Computed values

Formula & Space group & Case & Method & Remark & Result & experimental value \\
\hline
InCuOTe & No. 25 & - & WC+SOC & - & DOS near E_F (about ±0.2 eV) 0.297 states/eV per atom; mean Fermi velocity ⟨v_F⟩ 3.895 10⁵ m/s & - \\
B1 lithium chloride & - & uniaxial strain ∥ [111]: +1% & r²SCAN & doubtful & volume per atom 16.9 A^3/atom & unstrained LiCl (Fm-3m): volume = 17.00 Å³/atom (diffraction) \\
Fe5Co2Pd2Pt & No. 38 & - & EAM (force field) & doubtful: it relaxed to a cell whose proportions differ from the given one's by over 8% & G_VRH 60.10 GPa; Young's modulus (Voigt–Reuss–Hill average) 163.2 GPa; polycrystalline Poisson's ratio ν (Hill average) 0.358; polycrystalline longitudinal elastic wave velocity v_l 4.973 km s⁻¹; isotropic aggregate V_S 2.339 km s⁻¹; elastic-constant Debye temperature T_D 340.8 K & - \\
L12 TiRh3 & - & - & GGA-PBEsol & - & volumetric mass density 10.80 g/cm³; average distance from each atom to its closest neighbor 2.686 Å; unit cell dimension a 3.799 Å; mean distance between the titanium site and the 12 closest atoms 2.686 Å & density = 10.51 g/cm³, a = 3.823 Å (L1_2) \\
zinc-blende InP & F-43m & +2.4% biaxial strain in the (001) plane, other dimensions held & GFN1-xTB (tight binding) & without LO-TO splitting & highest Γ-point phonon frequency 307 1/cm & unstrained InP (zinc blende, F-43m): highest zone-centre phonon = 305 cm⁻¹ (single crystal, 300 K, Raman scattering) \\
platinum diarsenide & No. 205 & - & r²SCAN & - & formation energy -0.60 eV/atom & formation enthalpy = -176 kJ/mol, or -0.607 eV per atom (give or take 0.051, at 298 K, from decomposition pressures by torsion effusion) \\
CrTiRu2O8 & No. 10 & - & GGA-PBE & doubtful & formation energy -1.63 eV/atom & - \\
Mo2SeS3 & - & sheet, +1.6% biaxial strain in its plane & HSE03 & - & calculated minimum direct energy gap 1.968 eV & - \\
HfSTe & - & two-dimensional structure, in-plane strain: +0.75%, biaxial & GGA-PBE & doubtful & ionisation energy 5.45 eV & - \\
Hf5CN4 & No. 166 & - & SevenNet-l3i5 (machine-learned potential) & - & incompressibility 256 GPa & - \\
Ge3SiO8 & No. 65 & - & GGA-PBEsol & - & volume per atom 9.3 A^3/atom & - \\
CdZnS2 & P3m1 & -0.5% biaxial strain in the (0001) plane & GGA-PBEsol & - & ε_zz (z normal to the (0001) plane) 0.374 % & - \\
W3MoO12 & No. 123 & biaxially strained by -1% in the (110) plane & DFT-LDA & - & ε_zz (z normal to the (110) plane) 0.801 % & - \\
In2GaAlO6 & No. 8 & - & MACE-MPA-0 (machine-learned potential) & - & volume per atom 12.3 A^3/atom & - \\
FePtNi6 & Fm-3m & - & DFT-LDA & - & DOS near E_F (about ±0.2 eV) 1.170 states/eV per atom; spin polarisation of the electronic states near the Fermi level -66.08 %; maximum spin magnetic moment on a single atom 2.866 Bohr magnetons & - \\
Ta2W2Se5Te3 & No. 156 & biaxially strained by +4.5% in the (0001) plane & optB88-vdW & doubtful: the average over energy may be far from the value at the Fermi level itself, and can even change the other way & DOS near E_F (about ±0.4 eV) 0.394 states/eV per atom & - \\
alpha-LiBi & - & at 4 GPa & GGA-PBEsol & - & volume change -8.424 % & - \\
CrMoN2 & No. 164 & P-3m1 atomic arrangement with 62% mixed pairs & DFT-LDA & doubtful: the cells may differ in a second way, such as a distortion that only some of them made, so their differences needn't come from the stated change & DOS near E_F (about ±0.4 eV) 0.602 states/eV per atom; energy relative to the Cc ordering -2.615 meV per atom & - \\
indium & No. 191 & - & GGA-PBE & - & volumetric mass density 6.795 g/cm³; average distance from each atom to its closest neighbor 3.101 Å; unit cell dimension a 3.232 Å; c 3.101 Å; mean distance between the indium site and the 6 closest atoms 3.189 Å & In (I4/mmm): density = 7.28 g/cm³ (298 K, from structural data) \\
Ta3NbV4O20 & No. 6 & - & r²SCAN & - & maximum spin magnetic moment on a single atom 0.000 Bohr magnetons & - \\
gold & - & - & r²SCAN & - & incompressibility 155 GPa & bulk modulus = 166 GPa (298 K) \\
Sc3SbTe6 & No. 160 & - & r2SCAN+D3(BJ) & - & volume per atom 30.6 A^3/atom & - \\
Bi3Te2Se & No. 164 & - & PBE+D3(BJ) & - & volume per atom 32.2 A^3/atom & - \\
beta-Ga2O3 & C2/m & - & HSE06@PBE & - & calculated band-gap energy 3.65 eV & band gap = 4.9 eV (bulk) \\